Computed values

We ran DFT-PBEsol on orthorhombic Zr2VRu3Si3 [Amm2, orthorhombic] and found that its lattice constant a is 3.637 Å, its lattice constant b is 11.09 Å, its lattice constant c is 6.616 Å, its density is 7.725 g/cm³, its mean distance to the nearest neighbour is 2.504 Å and its shortest distance from Zr to its first shell of neighbours is 2.728 Å.

When trigonal Co7Pd3 [P3m1, trigonal] is calculated with PET-OMat-S (machine-learned potential), the bulk modulus is 179 GPa.

When orthorhombic Fe3Co4PtPd4 [Pmm2, orthorhombic] ((010) in-plane biaxial strain of -1.5%) is calculated with EAM (force field), the volume is 13 Å³ per atom.

When tetragonal NaLaTi2O6 (sodium lanthanum titanate) [P4/mmm, tetragonal] is calculated with SevenNet-0 (machine-learned potential), the bulk modulus is 173 GPa.

When a sheet of As2S3 is calculated with DFT-HSE06, the calculated band gap is 2.9 eV.

When rhombohedral In4TeSe2S [R3m, rhombohedral] ((0001) in-plane biaxial strain of -0.75%) is calculated with PBE+D3(BJ), the mean electron mass is 0.07 electron masses.

We ran PW91 on hexagonal MnMoCS [P-6m2, hexagonal] and found that its net moment is 0.6 μB per atom.

We ran SevenNet-l3i5 (machine-learned potential) on monoclinic Co2Ni2PtSi3 [Pm, monoclinic] (remark: doubtful: it relaxed to a cell whose proportions differ from the given one's by over 8%) and found that its bulk modulus is 156 GPa.

When Cs2CrS2 [Ibam] is calculated with DFT-PBEsol, the lattice constant a is 7.095 Å, the lattice constant b is 13.84 Å, the lattice constant c is 6.381 Å, the density is 4.050 g/cm³ and the mean distance to the nearest neighbour is 2.828 Å.

When orthorhombic In3P2As [Imm2, orthorhombic] is calculated with PET-OMat-S (machine-learned potential), the energy of formation is -0.2 eV per atom.

We ran DFT-r2SCAN on hexagonal zinc telluride [P63mc, hexagonal] ((0001) in-plane biaxial strain of +1.5%) and found that its volume is 29 Å³ per atom. In the lab, unstrained ZnTe (P63mc) shows a volume of 27.59 Å³/atom (diffraction).

We ran DFT-PBE on monoclinic Li2PdO2 [C2, monoclinic] and found that its energy relative to the Immm order is 95.45 meV/atom.

We ran SevenNet-0 (machine-learned potential) on monoclinic Nb3WO8 [C2/m, monoclinic] (ε_[010] = -0.75%, uniaxial) (remark: doubtful: it relaxed to a cell whose proportions differ from the given one's by over 8%) and found that its volume is 12 Å³ per atom.

When AuCuSnBi [P3m1] (+2% biaxial strain in the (11-20) plane) is calculated with DFT-PBE, the lowest optical phonon at the zone centre (negative if imaginary) is 64.70 cm⁻¹.

We ran PET-OMAD-S (machine-learned potential) on tetragonal CuZnH2 [P4/mmm, tetragonal] and found that its energy of formation is 0.5 eV per atom.

We ran DFT-PBE on monoclinic LiAg3Rh2O6 [C2/m, monoclinic] (uniaxial strain ∥ [001]: +4.5%, transverse dimensions constant) (remark: doubtful: the smearing may have much effect on the result) and found that its net moment is 0.2 μB per atom.